LuOH [F-43m] was studied in PBEsol, where its lowest q = 0 optical phonon frequency ν_opt (minus sign if imaginary) equals 339.9 cm^-1, its mean high-frequency relative permittivity equals 5.144, its direction-averaged n(0) equals 2.268 and its birefringence Δn (ne − no) equals 0.000.
ScSb [P63/mmc] was studied in r2SCAN, where its ΔHf equals -1.12 eV per atom. In the lab, ScSb (Fm-3m) shows a formation enthalpy of -224 kJ/mol (298 K, direct synthesis calorimetry).